Hf2InP in P63/mmc by r2SCAN meta-GGA → cell volume per atom 20.5 Å3/atom
S in P2_1/c, at 2 GPa by r2SCAN+D3(BJ) → cell volume per atom 21.7 Å3/atom; vs observed: S (P21/c) at ambient pressure: volume = 24.41 Å³/atom (diffraction)
CH5NO2 in Pc, at 1 GPa by HSE06+D3 → cell volume per atom 8.2 Å3/atom
Cu4Co8Sn3Si in R-3m, at 4 GPa by DFT (PBEsol) → cell volume per atom 11.8 Å3/atom
Mn5Ni in P-62m by OFR2 → cell volume per atom 10.3 Å3/atom
NbWGe2Si2 in C2/m, at 2.5 GPa by DFT (PBEsol) → cell volume per atom 14.5 Å3/atom
Fe2MnPd in Fm-3m by r2SCAN meta-GGA → cell volume per atom 13.4 Å3/atom
GdY3Lu4O12 in Pm by r2SCAN meta-GGA → cell volume per atom 13.5 Å3/atom
MoAs2 in Cmc2_1, at 3 GPa by DFT (PBEsol) → cell volume per atom 16.4 Å3/atom; vs observed: MoAs2 (C2) at ambient pressure: volume = 16.77 Å³/atom (diffraction)
ScCu2Co in P4/mmm by DFT (PBEsol) → cell volume per atom 12.8 Å3/atom
Hf5ZrSn2Ge in Amm2 by DFT (PBEsol) → cell volume per atom 20.8 Å3/atom
ScB4N5 in I-4 by DFT (PBEsol) → cell volume per atom 7.1 Å3/atom